Simulation summary

Q: What does r²SCAN-L give for Hf2VB6 (space group #191)?
A: The volume is 9.3 Å³ per atom.

Task: estimate the MS0 result for Mg6SnO8 (space group Fm-3m) (remark: doubtful).
Answer: hole mass (harmonic mean over directions) 1.607 m_e

Q: What does r2SCAN give for Sc3Pd2Cu (space group P-3m1)?
A: The elastic constant C33 is 171.3 GPa, the elastic constant C44 is 35.28 GPa, the Poisson's ratio (Hill average) is 0.348, the longitudinal speed of sound in a polycrystal is 5.020 km/s, the transverse speed of sound in a polycrystal is 2.422 km/s and the elastic Debye temperature is 311.6 K.

Q: What does PBEsol give for Cd3Hg2ZnTe6 (space group Cm) (-1.5% biaxial strain in the (001) plane) (remark: doubtful: the gap is so narrow that the bands may be crossed or inverted)?
A: The calculated band gap is 0.14 eV.

Task: estimate the PBEsol result for FeCoPdNi (space group #10).
Answer: volume 11.8 Å³ per atom

Q: What does WC give for CdGa4Sb4S (space group #160) (+2.4% uniaxial strain along [11-20])?
A: The volume is 28.7 Å³ per atom.

Task: estimate the r²SCAN+D3(BJ) result for CS14 (space group #166) (+3% biaxial strain in the (0001) plane, other dimensions held).
Answer: hole mass (harmonic mean over directions) 2.575 m_e, energy relative to the unstrained cell 3.203 meV/atom and mean in-plane stress, positive in tension 0.597 GPa

Task: estimate the PBEsol result for Sr3Mg2P4 (space group C2/m) (-1% biaxial strain in the (100) plane).
Answer: calculated band gap 0.00 eV

When unstrained Ga2O3 (corundum, R-3c) is measured, the density is 6.44 g/cm³ (calculated from unit cell). When unstrained Ga2O3 (α (corundum), R-3c) is measured, a = 4.982, c = 13.433 Å.
Q: What does HSE06 give for alpha-Ga2O3 (space group #167) (-2.4% biaxial strain in the (10-10) plane)?
A: The lattice constant c is 13.14 Å, the density is 6.619 g/cm³, the mean distance to the nearest neighbour is 1.896 Å, the shortest distance from O to its first shell of neighbours is 1.888 Å, the longest distance from O to its first shell of neighbours is 2.104 Å and the strain normal to the (10-10) plane is 2.093 %.

Task: estimate the r²SCAN+rVV10 result for HfTaTeSSe2 (space group #6) (+2.4% biaxial strain in the (001) plane, other dimensions held).
Answer: mean distance to the nearest neighbour 2.622 Å, shortest distance from Ta to its first shell of neighbours 2.512 Å and longest distance from Ta to its first shell of neighbours 2.810 Å

Task: estimate the LDA result for HfFePtSi2 (space group #119).
Answer: calculated band gap 0.00 eV

Experiment gives SrTiO3 (Pm-3m) a volume of 11.85 Å³/atom (diffraction).
Task: estimate the PET-OMat-S (machine-learned potential) result for SrTiO3 (space group P4mm).
Answer: volume 12.3 Å³ per atom

Q: What does DSH give for YGeNO2 (space group #24) (on the lattice of YTiNO2)?
A: The calculated smallest direct gap is 2.570 eV.

Task: estimate the HSE06+D3 result for C10H6Se2 (space group #2) (at 0.5 GPa).
Answer: mean electron mass 1.31 electron masses

Q: What does PBEsol give for B2 NiAl?
A: The transverse speed of sound in a polycrystal is 3.614 km/s and the elastic Debye temperature is 529.0 K.

Q: What does r²SCAN-L give for ScPt6Ag (space group #123) (+1.6% biaxial strain in the (001) plane)?
A: The density of states within about 0.2 eV of the Fermi level is 1.012 states/eV per atom, the energy relative to the unstrained cell is 5.554 meV/atom and the mean in-plane stress, positive in tension is 3.295 GPa.

When Sn (I41/amd) is measured, the volume is 27.06 Å³/atom (298 K, diffraction).
Task: estimate the HISS+SOC result for Sn (space group #166).
Answer: volume 26.8 Å³ per atom

Task: estimate the HSE06 result for CaIn2SnO6 (space group #148).
Answer: mean electron mass 0.33 electron masses

Q: What does PBEsol give for LaYAl2O6 (space group #164)?
A: The onset of strong absorption (10 per μm) is 4.666 eV, the reflectance at 589 nm is 12.27 %, the refractive index at 589 nm is 2.079, the extinction coefficient at 589 nm is 0.000, the refractive index at 193 nm is 2.397 and the extinction coefficient at 193 nm is 0.922.

In experiments on LaTiO3 (Pm-3m), the volume is 12.05 Å³/atom (diffraction).
Q: What does r2SCAN give for cubic LaTiO3 (space group Pm-3m)?
A: The volume is 12.2 Å³ per atom.

Q: What does rVV10 give for C18H10F3NO6S4 (space group P-1)?
A: The longest distance from O to its first shell of neighbours is 1.467 Å.

Q: What does r2SCAN give for Mn2Zr2CGe2 (space group #139)?
A: The calculated band gap is 0.00 eV.

Q: What does HSE06 give for TaSb (space group #198) (on the lattice of ScSb)?
A: The density of states within about 0.2 eV of the Fermi level is 0.779 states/eV per atom.

Q: What does LAK give for Sc2C (space group #164)?
A: The reflectance at 589 nm is 31.39 %, the refractive index at 589 nm is 2.854, the extinction coefficient at 589 nm is 1.336, the refractive index at 193 nm is 1.983 and the extinction coefficient at 193 nm is 1.763.